Calculated properties

compound; space group; system; theory; remark; result; measured
SrPt4Sb6; C2/c, no. 15; -; PBEsol; -; E_f -0.60 eV atom⁻¹; -
Na2O; Fd-3m, no. 227; biaxial ε_∥ = +1%, (111) plane; r2SCAN+D3(BJ)-ATM; -; "strain energy E_s 0.492 meV/atom; mean in-plane normal stress in the tension-positive convention 0.197 GPa"; -
SrInAlF6; P312, no. 149; keeping the CaInAlF6 lattice; r2SCAN; -; "elastic tensor component C11 68.49 GPa; elastic tensor component C12 81.30 GPa; elastic tensor component C13 35.97 GPa; elastic tensor component C33 36.57 GPa; elastic tensor component C44 10.43 GPa"; -
Na2GaBO4; I-4, no. 82; -; SevenNet-l3i5 (machine-learned potential); -; "Voigt–Reuss–Hill shear modulus 46.64 GPa; Young's modulus E in the Hill approximation 120.7 GPa; elastic tensor component C11 202.3 GPa; elastic tensor component C12 46.76 GPa; elastic tensor component C13 81.25 GPa; elastic tensor component C33 96.92 GPa"; -
Pb5MgSe3Te3; P3m1, no. 156; biaxial ε_∥ = -4.5%, (11-20) plane; r2SCAN0; -; calculated bandgap energy 1.18 eV; -
Pb3ZnS4; Pmm2; -; PET-OMat-S (machine-learned potential); without LO-TO splitting; top zone-centre optical mode 281 cm-1; -
CoFe2Ni5; Cmmm, no. 65; -; PBEsol; -; cell volume per atom 10.6 A^3/atom; -
CF4; Cmc2_1, no. 36; -; SevenNet-0+D3(BJ) (machine-learned potential); -; cell volume per atom 14.0 A^3/atom; CF4 (C2/c): volume 13.32 Å³/atom (diffraction)
InN; P4_2/mnm, no. 136; -; MACE-MPA-0 (machine-learned potential); -; "Voigt–Reuss–Hill shear modulus 45.25 GPa; Young's modulus E in the Hill approximation 119.4 GPa; elastic tensor component C11 155.8 GPa; elastic tensor component C12 77.88 GPa; elastic tensor component C13 81.99 GPa; elastic tensor component C33 205.5 GPa"; -
C6Cl2N4S2; P2_1/c, no. 14; at 2 GPa; r2SCAN+D3(BJ)-ATM; -; cell volume per atom 13.9 A^3/atom; C6Cl2N4S2 (P21/c) at ambient pressure: volume 15.53 Å³/atom (293 K, diffraction)
CaCoPdGe2; I-4m2, no. 119; -; HSE06; without LO-TO splitting; top zone-centre optical mode 226 cm-1; -
Ti2SnPtS8; P3m1, no. 156; (0001)-plane biaxial strain: -2.4%, cell clamped out of plane; GFN1-xTB (tight binding); doubtful: it relaxed to a cell whose proportions differ from the given one's by over 8%; "strain energy E_s 9.334 meV/atom; mean in-plane normal stress in the tension-positive convention -3.872 GPa"; -